compound	space group	system	theory	result	expt.
K8FeW3O16	P2/m, #10	-	r2SCAN+U	density 3.91 g/cm³; energy above competing phases 25 meV/atom	-
Lu5Si3C	P6_3/mcm, #193	(11-22) slab	r2SCAN	surface energy 1.4 J/m²	-
Mn11RhSe12	C2/m, #12	-	r2SCANh	formation energy -1.0 eV per atom	-
YScZr4V6N6	Pmm2, #25	-	r2SCAN	bulk modulus 198 GPa	-
Sc3InZr2N6	P-3m1, #164	-	r2SCAN	density 5.56 g/cm³; energy above competing phases 86 meV/atom; cohesive energy 6.26 eV/atom	-
Hg(HF)2(OH)F	P2_1/m, #11	-	r2SCAN+rVV10	shear modulus 13 GPa; Young's modulus 36 GPa	-
Zr2TaN3	I4/mmm, #139	(110) slab	r2SCAN	surface energy 1.4 J/m²	-
RbHf2N3	P-3m1	neutral N vacancy	r2SCAN	change of the net moment by a vacancy 0.00 μB	-
YScC	R3, #146	O at infinite dilution	r2SCAN	heat of solution of O on C's site -7.17 eV; heat of solution of O on C's site at saturation -0.32 eV; change of volume by one atom of O on C's site -10.1 Å³	-
Pt3Au3Zn2Al4	P-3m1, #164	-	revTPSS	volume 15 Å³ per atom	-
AgAlSnSe4	I-4, #82	Zn replacing Al	the study of a defect (r2SCAN, against HSE06's band edges)	defect's formation energy in mid-gap, under the growth that favours it 0.40 eV	-
MgRu3	P-3m1, #164	-	r2SCAN	formation energy 0.1 eV per atom	-
Zr3Ta6PbSnC7	P3m1, #156	-	r2SCAN	volume 14 Å³ per atom	-
KGaTe2	I-42d, #122	-	r2SCAN+rVV10	formation energy -0.8 eV per atom	-
Ba4Ta2Se9	C2/c, #15	neutral Ta-site vacancy	r2SCAN	change of the net moment by a vacancy 1 μB	-
Sr2CuInO4	P2_1/c, #14	-	HSE06	calculated band gap 3.3 eV	-
Cd2In2Se5	P21	-	r2SCAN+rVV10	density 5.52 g/cm³; energy above competing phases 6 meV/atom; cohesive energy 3.09 eV/atom	-
Cu2ScGaO4	P-3m1, #164	-	HSE06	formation energy -2.0 eV per atom	-
Sc3Hf6Co8	P2/m	-	r2SCAN	volume 16 Å³ per atom	-
Fe8AuB8	Pmmn, #59	-	r2SCAN	formation energy -0.2 eV per atom	-
Mn2Ti2F15	P21	-	r2SCAN+U+rVV10	density 2.89 g/cm³; energy above competing phases 39 meV/atom	-
Ti4AlPbC2	P6_3/mmc, #194	-	r2SCAN	bulk modulus 137 GPa	-
RbFe6Co14Ga10	P-4m2, #115	-	r2SCAN	density 7.66 g/cm³; energy above competing phases 52 meV/atom; cohesive energy 4.17 eV/atom; states at Fermi level 0.33 per eV per atom	-
silver indium sulfide	R-3m, #166	-	r2SCAN	volume 20 Å³ per atom	volume 19.76 Å³/atom (diffraction)